DFT results

At the rev-vdW-DF2 level, Se2 Zr1 in R-3m, No. 166 shows a calculated E_gap of 0.11 eV. When Se2 Zr1 (P-3m1) is measured, the band gap is 1.12 eV (single crystal, optical absorption). At the r²SCAN level, Ac1 Ge1 in Cmcm, No. 63 shows a calculated E_gap of 0.00 eV. According to r²SCAN, Ag1 B2 Mg2 in R-3m, No. 166 has a calculated E_gap of 0.00 eV. At the r2SCAN+rVV10 level, Bi2 Nb3 Te5 in R3m, No. 160 shows a calculated E_gap of 0.75 eV. According to r²SCAN, Ta3 Ti1 in Pm-3n, No. 223 has a calculated E_gap of 0.00 eV. According to r²SCAN, Ba1 Ge3 Zn1 in I4mm, No. 107 has a calculated E_gap of 0.00 eV. At the HSE level, Ag1 O3 Sb1 in F-43m, No. 216 shows a calculated E_gap of 1.90 eV. As measured, Ag1 O3 Sb1 (ilmenite, R-3) has a band gap of 2.5 eV (ceramic, 300 K, spectroscopic ellipsometry). According to DD-r2SCANH, cristobalite-type BPO4 in I-4 has a calculated E_gap of 12.16 eV. At the HSE level, Ga3 H1 O5 Sc1 in C2/m, No. 12 shows a calculated E_gap of 4.05 eV. At the HSE level, Ba1 Bi1 La1 Te1 in P4/mmm, No. 123 (remark: without spin-orbit coupling) shows a calculated E_gap of 0.31 eV. According to HSE, Ba2 Sb4 Si1 in P-1, No. 2 has a calculated E_gap of 0.00 eV. At the HSE level, Al2 Mg1 Te4 in Pmm2, No. 25 shows a calculated E_gap of 1.37 eV.